Simulation summary

With PET-OMAD-S (machine-learned potential), we obtain for BaZrS3 (space group C2/m) a volume per atom of 24.8 Å³ per atom.
With PBEsol, we obtain for Si3GeSn2 (space group I-4m2) (+3% biaxial strain in the (001) plane) a volume per atom of 25.7 Å³ per atom.
With LDA, we obtain for HfZrN2O (space group I4mm) (+1% uniaxial strain along [110]) a volume per atom of 17.1 Å³ per atom.
Calculations on CsCdHgGaSe4 (space group C2) with r2SCAN yield a volume per atom of 32.0 Å³ per atom.
With HSE06, we obtain for ZrTaRu2 (space group Fm-3m) a volume per atom of 16.3 Å³ per atom.
With PBEsol, we obtain for Ba2SrAl2MoO9 (space group P-3m1) a volume per atom of 11.9 Å³ per atom.
Calculations on Li7O2I3 (space group I4/mmm) with r²SCAN+D4 yield a volume per atom of 16.7 Å³ per atom.
With PBEsol, we obtain for GeS2 (space group I-42d) (-2.4% uniaxial strain along [110]) a volume per atom of 23.1 Å³ per atom. Experiment gives unstrained GeS2 (I-42d) a volume of 22.88 Å³/atom (diffraction).
Calculations on Hf3Se2 (space group I4/mmm) with LDA yield a volume per atom of 20.0 Å³ per atom.
With optPBE-vdW, we obtain for W2Mo2Si7Ge (space group I4mm) (at 4.5 GPa) a volume per atom of 13.7 Å³ per atom.
Calculations on RhSn2 (space group Fm-3m) (+1% biaxial strain in the (001) plane) with PET-MAD-S 1.6 (machine-learned potential) yield a volume per atom of 21.4 Å³ per atom. As measured, unstrained RhSn2 (I4/mcm) has a volume of 19.37 Å³/atom (diffraction).
Calculations on YCoGa5 (space group P4/mmm) with MACE-MPA-0 (machine-learned potential) yield a volume per atom of 17.5 Å³ per atom.